According to r2SCAN+rVV10, neutral V_{Pt} (site 3 of 5) in TiPt12In3 [P4/mmm] (32 atoms/cell) has a DOS within ~0.4 eV of EF of 0.570 states/eV per atom.

At the PBEsol level, In_{V} in CsCl-type VRu (doped with 6.25% indium) shows a DOS within ~0.4 eV of EF of 1.421 states/eV per atom.

According to r²SCAN, Zr_{Mo} (site 1 of 2) in MoN [P63/mmc] (on 1 of 36 sublattice sites) has a DOS within ~0.4 eV of EF of 0.383 states/eV per atom.

According to HISS, neutral N_{i} in Sr2Mg2SiGe [P4mm] (24 atoms/cell) has a DOS within ~0.4 eV of EF of 0.206 states/eV per atom.

At the AM05 level, Co substituting for Al in MoAl12 [Im-3] (8.33% Co) shows a DOS within ~0.4 eV of EF of 0.487 states/eV per atom.

At the revTPSS level, N_{C} (site 2 of 2) in Ti4C3Sb [P63/mmc] (doped with 16.7% nitrogen) shows a DOS within ~0.4 eV of EF of 0.474 states/eV per atom.

According to PBEsol, neutral H_{i} in Nb6Mo5Mn [Immm] (24 atoms/cell) has a DOS within ~0.4 eV of EF of 0.628 states/eV per atom.

According to HSE06, ZrRu17 [P-6m2] (dopants far apart) has a DOS within ~0.4 eV of EF of 0.662 states/eV per atom.

According to r2SCAN+SOC, a neutral Ag vacancy (site 4 of 4) in Ag7Cu [P-1] (24-atom cell) (remark: doubtful: the k-mesh, or the interpolation on it, may be too coarse) has a DOS within ~0.4 eV of EF of 0.245 states/eV per atom.

Experiment gives MnAlGe (P4/nmm) an ordered moment of 1.4 μB (powder, for Mn, neutron diffraction). At the r²SCAN level, C38-type MnAlGe shows a DOS within ~0.4 eV of EF of 0.350 states/eV per atom, a spin polarization around the Fermi energy of 30.84 % and a maximum atom-resolved spin moment of 2.591 Bohr magnetons.

According to HSE06, Al_{Sn} in La3Ag4Sn2Ge2 [C2/m] (on 1 of 6 sublattice sites) has a DOS within ~0.4 eV of EF of 0.260 states/eV per atom.

At the SCAN level, neutral Ca_{Cu} (5-fold site) in CaCu2P2 [P4/nmm] (30 atoms/cell) shows a DOS within ~0.4 eV of EF of 0.238 states/eV per atom.